DFT results

PBEsol gives Mo3Co5 [R32, rhombohedral] a V/N of 12.0 Å^3/atom. PBE+D3(BJ) gives HfSSe [R3m, rhombohedral] (remark: without LO-TO splitting) a highest-frequency Γ mode without LO–TO splitting of 324 cm-1. PBE0 gives Ga4Zn3Mg3N8 [C2, monoclinic] a computed min. direct gap of 3.050 eV. PBE gives AlIn3O6 [R3, rhombohedral] ((10-10)-plane biaxial strain: +1.2%) a V/N of 12.1 Å^3/atom. In the lab, SnTi3 (P63/mmc) shows a density of 6 g/cm³ and a = 5.916, c = 4.764 Å (D0_19, Ni3Sn type). PBEsol gives hexagonal SnTi3 a D_calc of 6.279 g/cm3, a mean nearest-neighbour distance of 2.881 Å, a unit cell dimension a of 5.837 Å, a lattice parameter c of 4.702 Å and an average of the 12 shortest interatomic distances from the Ti site of 2.903 Å. PBEsol gives GeHfO3 [Pm-3m, cubic] (remark: without LO-TO splitting) a highest-frequency Γ mode without LO–TO splitting of 648 cm-1. PBEsol predicts that AlGa3N3Sb [P3m1, trigonal] has a lowest zone-center optical phonon frequency (negative if imaginary) of 28.13 cm-1. r²SCAN predicts that Mg2GeSnO6 [R3] has a D_calc of 5.333 g/cm3, a mean nearest-neighbour distance of 1.950 Å, a unit cell dimension a of 5.115 Å, a lattice parameter c of 13.85 Å and an average of the 6 shortest interatomic distances from the Sn site of 2.068 Å. PBE predicts that α-cadmium sulfate [Pmn21, orthorhombic] has a longest O bond length in the first coordination shell of 1.512 Å. r²SCAN gives cubic perovskite calcium stannate (remark: doubtful) a computed min. direct gap of 3.617 eV. r²SCAN+rVV10 predicts that Ga2AsSb [R3m, rhombohedral] (uniaxial strain ε = +4.5% along [0001]) has a N(E) within ~0.2 eV of EF of 0.023 states/eV per atom. GW (G₀W₀@PBE) predicts that Si3GeO8 [C2, monoclinic] has a computed min. direct gap of 8.076 eV. PET-OMat-S (machine-learned potential) gives ZrSiC2 [P3m1] a single-crystal elastic constant C44 of 14.87 GPa and a polycrystalline Poisson's ratio ν (Hill average) of 0.365. PBE predicts that Ru4CSi3 [R3, rhombohedral] has a V/N of 12.8 Å^3/atom. When Pd (Fm-3m) is measured, the volume is 14.71 Å³/atom (diffraction). PBE predicts that dhcp Pd [P63/mmc] has a V/N of 15.3 Å^3/atom. PET-OMat-S (machine-learned potential) predicts that Al2MnNi [P4/mmm] has a V/N of 12.6 Å^3/atom. LDA predicts that Al2CoRh [P4/mmm, tetragonal] has a N(E) within ~0.2 eV of EF of 0.401 states/eV per atom, an average electron speed at the Fermi level of 3.332 10⁵ m/s and a largest local spin magnetic moment μ_spin of 0.000 Bohr magnetons. PBE+D3(BJ) predicts that L10 AgAu [P4/mmm, tetragonal] has a V/N of 16.9 Å^3/atom. Experiment gives Co2Ta (Fd-3m) a = 6.71 Å (diffraction). Experiment gives Co2Ta (α, MgZn2 type, P63/mmc) a density of 12.73 g/cm³ (X-ray density, X-ray diffraction). PBE predicts that C15 Co2Ta [Fd-3m, cubic] has a D_calc of 13.09 g/cm3, a mean nearest-neighbour distance of 2.512 Å, a unit cell dimension a of 6.718 Å and an average of the 6 shortest interatomic distances from the Co site of 2.375 Å. rVV10 predicts that Si4C3Ge [R3m, rhombohedral] has a V/N of 13.9 Å^3/atom. PET-MAD-S 1.6 (machine-learned potential) gives KScHf2O6 [Amm2] (at 5 GPa) a V/N of 13.3 Å^3/atom. WC predicts that magnesium germanium nitride (MgGeN2) [P3m1, trigonal] has a V/N of 12.0 Å^3/atom. PBEsol gives Sn8Ge7C [F-43m, cubic] a V/N of 26.7 Å^3/atom. BLYP predicts that Zn3MgO4 [Cm, monoclinic] has a relative energy E_rel (reference: Cc ordering) of -0.580 meV atom⁻¹. r²SCAN gives TiTa4N5 [P-6m2, hexagonal] a V/N of 10.6 Å^3/atom. PBEsol gives Ti2TaHfO8 [Cmmm, orthorhombic] a largest local spin magnetic moment μ_spin of 0.327 Bohr magnetons. PBEsol gives TiSi2C3 [P3m1, trigonal] ((0001)-plane biaxial strain: -1.5%) a unit cell dimension a of 3.102 Å, a lattice parameter c of 15.78 Å, a D_calc of 3.539 g/cm3, a mean nearest-neighbour distance of 1.899 Å, a shortest Ti nearest-neighbour distance of 1.960 Å and a longest Ti bond length in the first coordination shell of 2.074 Å. Experiment gives Au (P63/mmc) a = 2.9, c = 4.88 Å (diffraction). Experiment gives Au (native gold, Fm-3m) a density of 19.3 g/cm³. PBE predicts that hcp gold has a D_calc of 17.93 g/cm3, a unit cell dimension a of 2.943 Å and a lattice parameter c of 4.863 Å. GFN1-xTB (tight binding) predicts that Pb5CdTe6 [C2/m] has a lowest zone-center optical phonon frequency (negative if imaginary) of 31.79 cm-1. In experiments on Pt (Fm-3m) at ambient pressure, the volume is 15.08 Å³/atom (diffraction). revTPSS predicts that platinum (Pt) [Fm-3m, cubic] (1.5 GPa) has a V/N of 14.9 Å^3/atom. PBE gives Ga2Hg2Mn [Fmmm, orthorhombic] (same cell size and shape as MnHg2Sn2) a N(E) within ~0.2 eV of EF of 0.425 states/eV per atom, a spin polarisation near the Fermi level of -48.59 % and a largest local spin magnetic moment μ_spin of 1.872 Bohr magnetons. PBEsol predicts that rhodium ditelluride (RhTe2) [Pnnm, orthorhombic] (uniaxial strain ε = +0.5% along [010]) (remark: doubtful: the average over energy may be far from the value at the Fermi level itself, and can even change the other way) has a N(E) within ~0.2 eV of EF of 0.732 states/eV per atom.